When cristobalite-type BPO4 (I-4) (+0.5% biaxial strain in the (001) plane) is calculated with PBEsol, the V/N is 10.7 Å³/atom. Experimentally, unstrained BPO4 (I-4) has a volume of 10.38 Å³/atom (diffraction). When tetragonal Mo₂Ta (No. 139) is calculated with PBE, the V/N is 16.5 Å³/atom. When Sc2GaN3 (I4/mmm) is calculated with PBE, the V/N is 11.1 Å³/atom. We ran PBE on cubic LiPt₇ (No. 225) and found that its V/N is 15.1 Å³/atom. In experiments on it, the volume is 14.41 Å³/atom (diffraction).